First-principles data

MACE-MPA-0 (machine-learned potential) predicts that AgNi$_2$In in No. 123 has a formation energy from the elements of 0.03 eV/atom.
r²SCAN+rVV10+SOC gives a nanosheet of WS$_2$ (tungsten disulphide) (two layers, parallel, S over S) a CBM depth below vacuum of 4.07 eV.
LDA (VWN) predicts that a nanosheet of WSSe (two layers, parallel, Se over S) has a calculated electronic band gap of 1.10 eV.
LDA predicts that Mn2CuCoGe2 in P-6m2 has an electronic DOS in a window of about ±0.4 eV centered on the Fermi energy of 0.725 states/eV per atom, a spin polarization near the Fermi level of -18.28 % and a largest atomic spin magnetic moment of 3.170 Bohr magnetons.
rev-vdW-DF2 predicts that ordered W$_{0.5}$Mo$_{0.5}$Se$_{0.5}$S$_{0.5}$Te in No. 156 (1 + 1 superlattice) has an atomic volume of 22.0 Å³/atom.
PBEsol gives Ni3SeS in R32 (2 + 2 superlattice) an electronic DOS in a window of about ±0.4 eV centered on the Fermi energy of 0.478 states/eV per atom.
SevenNet-l3i5 (machine-learned potential) predicts that NaAuO in No. 67 has a Debye temperature from elastic constants of 120.3 K.
PBE gives Ba$_3$SrBiSb in No. 44 (1 + 1 superlattice) an atomic volume of 44.0 Å³/atom.
r²SCAN+D3(BJ) gives HfCl$_4$ (hafnium(IV) chloride) in No. 13 a mass density of 3.964 g/cc, a lattice parameter along the a axis of 6.287 angstrom, a cell parameter along the b axis of 7.317 angstrom, a cell length c of 6.169 angstrom, a cell angle beta (conventional cell) of 109.0 ° and a mean separation ⟨d⟩ between hafnium and its 6 closest neighbors of 2.468 angstrom. Experiment gives it a density of 3.9 g/cm³ and a = 6.327, b = 7.377, c = 6.2 Å (diffraction, on the paper's own axes).
LDA gives Sr$_2$TiSnO$_6$ in No. 123 an atomic volume of 12.4 Å³/atom.
PET-MAD-S 1.6 (machine-learned potential) gives ordered In$_{0.5}$Al$_{0.25}$Ga$_{0.25}$P$_{0.25}$As$_{0.75}$ in No. 160 (1 + 1 superlattice) an atomic volume of 25.0 Å³/atom.
GW (G₀W₀@PBE) gives ordered Sn$_{0.5}$Ge$_{0.5}$Te$_{0.5}$Se$_{0.5}$ in No. 6 a calculated electronic band gap of 0.52 eV.